- monoclinic NaCuCdSe₂ (P2/c): r2SCAN volume 24.0 Å³ per atom
- cubic Cs₂HgSiF₆ (Fm3̄m): r2SCAN volume 20.4 Å³ per atom
- trigonal Ba₈CoNb₆O₂₄ (P3̄m1): r2SCAN+U volume 14.2 Å³ per atom
- monoclinic Ba₃LuSb₃ (C2/c): r2SCAN+rVV10 volume 37.9 Å³ per atom
- rhombohedral Zr₂RhZn₁₆ (R3m): r2SCAN volume 14.7 Å³ per atom
- monoclinic LiSi₂BO₆ (P2₁): r2SCAN volume 11.0 Å³ per atom [experiment: volume 11.12 Å³/atom (diffraction)]
- monoclinic K₃Cu₂NpCl₉ (C2/m): r2SCAN+rVV10 volume 25.9 Å³ per atom
- TbH2Br (R-3m): r2SCAN+rVV10 volume 15.7 Å³ per atom